Computed values

ordered Al$_{0.25}$Ga$_{0.75}$Sb [P-43m, cubic], substitutional tin impurity at the gallium site ($\mathrm{Sn_{Ga}}$), 1-in-12 replacement by DFT-PBE (remark: doubtful) => energy of substitution 0.83 eV
AgAlCo [P3m1, trigonal], (11-20) facet, 5.6-Å-thick slab by DFT-PBEsol => net spin moment 0.46 μB/atom
ordered Sn$_{0.5}$Si$_{0.5}$C [P-4m2, tetragonal], neutral vacancy on the silicon sublattice ($\mathrm{V_{Si}}$), calculated in a cell of 32 atoms by DFT (LDA) => total spin magnetic moment of the cell 1.999 μB, max. atomic spin moment m$_{s}$ 0.198 μB
BaPbS2 [R-3m] by rVV10 => CBM effective mass 0.27 m₀
AsIn$_{4}$N$_{2}$P [I-42m, tetragonal], neutral vacancy on the arsenic sublattice ($\mathrm{V_{As}}$), pure-element reservoirs, 32-atom supercell by DFT-r2SCAN => formation enthalpy 1.63 eV
C15 Al$_{2}$Ca [Fd-3m, cubic], substitutional zirconium impurity at the calcium site ($\mathrm{Zr_{Ca}}$), 25% Zr doping by DFT-r2SCAN => density of states N(E) averaged over approximately E$_{F}$ ± 0.4 eV 0.420 states/eV per atom
ordered W$_{0.25}$Mo$_{0.75}$O$_{3}$ [Pm, monoclinic], substitutional phosphorus impurity at the oxygen site ($\mathrm{P_{O}}$) (site 4 of 12), 4.17% P doping by DFT (LDA) => total spin magnetic moment of the cell 0.998 μB, max. atomic spin moment m$_{s}$ 0.543 μB
C$_{3}$NbTa$_{2}$ [I4/mmm, tetragonal], (001) facet, 20.2-Å-thick slab by DFT (LDA) => E$_{vac}$ − E$_{F}$ 4.14 eV
AlN [Fm-3m, cubic] by MACE-MPA-0 (machine-learned potential) => cell volume per atom 8.3 Å³/atom [measured: AlN (P63mc): volume = 10.43 Å³/atom (diffraction)]
ordered PbS$_{0.8}$Se$_{0.2}$ [I4/mmm, tetragonal], (110) facet, 11.8-Å-thick slab by PET-MAD-S 1.6 (machine-learned potential) => E$_{surf}$ 0.16 J m⁻²
FeGe$_{4}$Mn [I422, tetragonal], (100) facet, 5.9-Å-thick slab by DFT-PBE (remark: doubtful) => spin polarisation in the vicinity of the Fermi level -35.73 %
RbKH2 [R-3m] by PBE+D3(BJ) (remark: doubtful) => harmonic mean of the directional hole effective masses 1.036 m₀
PbGe11 [P3m1], neutral Ge vacancy (site 3 of 11), 48-atom cell by DFT-r2SCAN (remark: doubtful) => density of states N(E) averaged over approximately E$_{F}$ ± 0.4 eV 0.188 states/eV per atom
MgZn2HgSe4 [Pmm2] by mBJ => theoretical widest gap in the density of states around E$_{F}$ 1.772 eV, theoretical occupied-unoccupied gap 1.772 eV
B$_{2}$Hg$_{3}$O$_{6}$ [R-3c, rhombohedral], 2D slab, 1 layer thick by HSE06@PBE => theoretical E$_{g}$^dir 5.172 eV
AlGa$_{2}$InP$_{4}$ [Cm, monoclinic], (010) facet, 4.0-Å-thick slab by DFT-PBEsol => electron affinity (EA) 3.80 eV
ordered Ga$_{0.2}$Al$_{0.8}$Sb [R3m, rhombohedral], (11-20) facet, 6.5-Å-thick slab by DFT-PBEsol => average distance from each atom to its closest neighbor 2.663 Å, slab thickness d between the centres of the outermost atoms 4.899 Å, shortest interatomic distance d$_{min}$ 2.639 Å
Ga4NP3 [P-4m2], neutral P vacancy (site 1 of 2), 32-atom cell, from the pure elements by DFT-PBE => formation enthalpy 2.82 eV
Fe$_{3}$Ni [Cmmm, orthorhombic] by DFT-PBEsol (remark: doubtful) => a 2.883 Å
Al$_{2}$Ni [Immm, orthorhombic] by DFT-r2SCAN => density of states N(E) averaged over approximately E$_{F}$ ± 0.2 eV 0.258 states/eV per atom, average electron speed at the Fermi level 7.850 10⁵ m/s
MnO$_{3}$Zr [R3c, rhombohedral] by DFT-PBE => a 5.405 Å, c-axis length 14.59 Å
ordered PdSi$_{0.5}$Ge$_{0.5}$ [Pmc2$_{1}$, orthorhombic], substitutional carbon impurity at the silicon site ($\mathrm{C_{Si}}$), 1-in-8 replacement by DFT-PBEsol => energy of substitution 4.32 eV
O$_{2}$W [R3m, rhombohedral], 2D slab, 1 layer thick by PBE+D3(BJ) => cleavage energy 0.47 J m⁻²
Cd2AsP3 [C2], neutral Cu interstitial, 24-atom cell, from the pure elements by MACE-MPA-0 (machine-learned potential) => formation enthalpy 0.78 eV